Calculated properties

Sc6Sn2O (space group Fm-3m), (111) surface, 15.3 Å film
functional: DFT-r2SCAN
surface energy: 1.19 J/m²

cubic Pd3 S2 Sb2 (space group I213), neutral boron in an interstitial position (B_i), 28 atoms per supercell, pure elements as reference
functional: PET-OMAD-S (machine-learned potential)
defect formation energy: 1.46 eV

tetragonal Ge1 Ni3 Se4(100) (space group I-42m), thickness t = 13.4 Å
functional: DFT-HSE06
theoretical band gap: 0.00 eV

cubic Al1 Sn1 V6 (space group Pm-3), neutral tin vacancy defect (Va_Sn), 32 atoms per supercell, pure elements as reference
functional: PET-MAD-S 1.6 (machine-learned potential)
defect formation energy: 3.45 eV

orthorhombic Ge6 Mo2 Ti1 (space group C222), neutral titanium on the germanium site (Ti_Ge) (next to 5 Ge, 2 Mo and 3 Ti), cell size N_atoms = 36
functional: r²SCAN+SOC
density of states within about 0.4 eV of the Fermi level: 0.374 states/eV per atom

monoclinic Ge8 Si3 Sn1 (space group Cm), neutral silicon vacancy defect (Vac_Si) (next to 3 Ge and 1 Si), cell size N_atoms = 24
functional: DFT-r2SCAN
remark: doubtful: a label or description may not fit the structure that was computed
mean outward shift of the defect site's first shell of neighbours: -0.576 Å

monoclinic Ga1 In2 Se2 Te1 (space group Cm), 2D slab, 1 monolayer
functional: rVV10
remark: doubtful
electron affinity: 4.45 eV

trigonal Ge1 Si10 Sn1 (space group P3m1), arsenic on the silicon site (As_Si) (site 9 of 10), substituted fraction x = 1/40
functional: DFT-HSE06
theoretical gap between filled and empty levels: 0.000 eV

tetragonal Ge1 Ta1 Y1 (space group I4/mmm), neutral germanium on the tantalum site (Ge_Ta), 30 atoms per supercell, pure elements as reference
functional: DFT-HSE06
remark: doubtful: it includes the strain energy of another functional's geometry
defect formation energy: 0.09 eV

Cd3SSe2 (space group Cc)
functional: B3PW91
theoretical band gap: 1.98 eV

monoclinic Ge1 Sc4 Te4 (space group C2/m), iodine on the tellurium site (I_Te) (4-fold site), substituted fraction x = 1/24
functional: SG4
remark: doubtful: it includes the strain energy of another functional's geometry
substitution energy: -0.43 eV

hexagonal Al3 Ge2 La1 (space group P63/mmc), cadmium on the aluminum site (Cd_Al) (7-fold site), substituted fraction x = 1/18
functional: DFT-PBEsol
density of states within about 0.4 eV of the Fermi level: 0.465 states/eV per atom

triclinic As1 Cd4 Hg2 Mg2 Te7 (space group P1), dopant pair: middle
functional: SCAN+rVV10
remark: doubtful: it includes the strain energy of another functional's geometry
interaction energy of the pair (negative for attraction): -0.022 eV

tetragonal ordered PbS0.5Se0.5(101) (space group P4/nmm), thickness t = 12.3 Å
functional: r²SCAN+SOC
remark: doubtful: this method may have relaxed the cell to another structure than the given one
electron affinity: 3.72 eV

BaMnP2S8 (space group P-3), (11-20) surface, 8.7 Å film
functional: PBEsol+U
largest spin moment on one atom: 4.188 μB

hexagonal N1 Zn1 Zr2 (space group P63/mmc), neutral zinc vacancy defect (Vac_Zn), 32 atoms per supercell, pure elements as reference
functional: DFT-HSE06
remark: doubtful: it includes the strain energy of another functional's geometry
defect formation energy: 2.41 eV

monoclinic Lu1 O6 Sr2 W1 (space group C2/m), neutral interstitial strontium (Sr_i), cell size N_atoms = 30
functional: DFT-HSE06
density of states within about 0.4 eV of the Fermi level: 0.157 states/eV per atom

rhombohedral Pd1 Rh2 Ru1(10-10) (space group R-3m), thickness t = 7.7 Å
functional: DFT-r2SCAN
density of states within about 0.2 eV of the Fermi level: 1.358 states/eV per atom

monoclinic Ag1 I1 In2 Te3(010) (space group Cm), thickness t = 8.9 Å
functional: AM05
ionization potential: 4.76 eV

trigonal Al4 In2 P5 Sb1 (space group P3m1), neutral aluminum vacancy defect (Vac_Al) (site 1 of 4), cell size N_atoms = 36
functional: DFT-r2SCAN
mean outward shift of the defect site's first shell of neighbours: -0.273 Å
largest shift of a host atom: 0.346 Å

orthorhombic Al1 As1 In1 Sb1 (space group Pmmn)
functional: HISS
theoretical band gap: 0.00 eV

monoclinic Pt1 Rh3 Te8 (space group C2/m), neutral rhodium vacancy defect (Vac_Rh) (site 1 of 2), 36 atoms per supercell, pure elements as reference
functional: PET-OMat-S (machine-learned potential)
remark: doubtful: the cell, or its vacuum, may be too small for this result
defect formation energy: 1.78 eV

HfPt4S4Se6 (space group C2/m), neutral Se vacancy (site 3 of 3), 30-atom cell, from the pure elements
functional: r²SCAN+D3(BJ)-ATM+SOC
remark: doubtful: it includes the strain energy of another functional's geometry
defect formation energy: 2.18 eV

orthorhombic Mo8 Ta1 Ti3(001) (space group Immm), thickness t = 9.5 Å
functional: DFT-HSE06
remark: doubtful: it includes the strain energy of another functional's geometry
surface energy: 3.93 J/m²

brownmillerite Ba2In2O5, thallium on the indium site (Tl_In) (4-fold site), x_Tl = 25%
functional: DFT-HSE06
theoretical widest gap near the Fermi level: 1.892 eV
theoretical gap between filled and empty levels: 1.892 eV
measured: Ba2In2O5 (Ima2): optical gap 2.94 eV (at an unstated temperature, by diffuse reflectance spectroscopy, on a polycrystal)

Ag1 Ni1 Pt2, (11-20)-oriented film, ≈8-Å-thick layer
functional: DFT-r2SCAN
density of states within about 0.2 eV of the Fermi level: 0.725 states/eV per atom
spin polarisation near the Fermi level: -52.61 %
largest spin moment on one atom: 1.118 μB

triclinic C2 Hf3 N4 Ti5 (space group P1)
functional: DFT-r2SCAN
energy of formation: -1.41 eV per atom

Al1 Ir2 Zn1, (110)-oriented film, ≈13-Å-thick layer
functional: DFT-HSE06
work function: 4.90 eV

Sc4TiN5 (space group I4/mmm)
functional: optB88-vdW
density of states within about 0.2 eV of the Fermi level: 0.164 states/eV per atom

orthorhombic Nb1 Si6 Ti5 (space group Immm), aluminum on the silicon site (Al_Si) (site 1 of 3), substituted fraction x = 1/12
functional: DFT-PBEsol
density of states within about 0.4 eV of the Fermi level: 0.587 states/eV per atom

monoclinic C8 Mg3 Sr1 (space group Cm)
functional: DFT-HSE06
theoretical band gap: 3.56 eV

tetragonal Br2 Cs1 F2 Rb1(100) (space group I4mm), thickness t = 8.3 Å
functional: HSEsol+SOC
theoretical smallest direct gap: 2.956 eV